Q: What does Stillinger-Weber (force field) give for wurtzite ZnS (P63mc) (-1% biaxial strain in the (10-10) plane)?
A: The atomic volume is 19.6 Å^3/atom.
As measured, unstrained ZnS (P63mc) has a volume of 19.81 Å³/atom (diffraction).